First-principles data

compound	space group	case	experiment	theory	result
alpha-quartz SiO2	P3221	+0.8% biaxial strain in the (0001) plane	unstrained SiO2 (quartz (low), P3121): density = 2.66 g/cm³ (X-ray density); unstrained SiO2 (α-quartz, P3121): a = 4.913, c = 5.405 Å	LDA	lattice constant a 4.891 Å; lattice constant c 5.341 Å; density 2.706 g/cm³; mean distance to the nearest neighbour 1.603 Å; shortest distance from O to its first shell of neighbours 1.603 Å; longest distance from O to its first shell of neighbours 1.608 Å
Nb2CN	Imm2, orthorhombic	-	-	GGA-PBE	lattice constant a 3.007 Å; lattice constant b 5.735 Å; lattice constant c 5.209 Å; density 7.832 g/cm³; mean distance to the nearest neighbour 2.233 Å; shortest distance from C to its first shell of neighbours 2.240 Å
ordered Mg0.2Zn0.8O	I-4m2, tetragonal	(110)-plane biaxial strain: +1%	-	GGA-PBEsol	lattice constant a 3.226 Å; lattice constant c 22.86 Å; density 5.106 g/cm³; mean distance to the nearest neighbour 1.975 Å; shortest distance from O to its first shell of neighbours 1.969 Å; longest distance from O to its first shell of neighbours 1.982 Å
Li2H2SeO5	P21	-	a = 5.58, b = 5.028, c = 8.452 Å (diffraction, on the paper's own axes), density = 2.56 g/cm³ (298 K)	GGA-PBEsol	lattice constant a 5.624 Å; lattice constant b 4.941 Å; lattice constant c 8.449 Å; density 2.586 g/cm³; mean distance to the nearest neighbour 1.515 Å; β of the conventional cell 106.9 °
ordered Zr0.5Ti0.5S2	P-3m1, trigonal	(0001)-plane biaxial strain: +2%	-	PBE+D3(BJ)	lattice constant a 3.578 Å; lattice constant c 11.11 Å; density 3.605 g/cm³; mean distance to the nearest neighbour 2.502 Å; shortest distance from Zr to its first shell of neighbours 2.544 Å; longest distance from Zr to its first shell of neighbours 2.544 Å
AlInAsSb	P3m1, trigonal	-	-	LDA	lattice constant a 4.261 Å; lattice constant c 7.083 Å; density 5.045 g/cm³; mean distance to the nearest neighbour 2.591 Å; shortest distance from As to its first shell of neighbours 2.550 Å; longest distance from As to its first shell of neighbours 2.616 Å
WMg2B6	P6/mmm, hexagonal	(0001)-plane biaxial strain: +2%	-	GGA-PBEsol	lattice constant a 3.072 Å; lattice constant c 10.43 Å; density 5.795 g/cm³; mean distance to the nearest neighbour 1.997 Å; shortest distance from Mg to its first shell of neighbours 2.455 Å; longest distance from Mg to its first shell of neighbours 2.571 Å
SnHgSe2	Cm	+0.5% biaxial strain in the (001) plane	-	PBE+D3(BJ)	lattice constant a 11.80 Å; lattice constant b 4.138 Å; lattice constant c 4.583 Å; density 7.547 g/cm³; mean distance to the nearest neighbour 2.669 Å; shortest distance from Sn to its first shell of neighbours 2.627 Å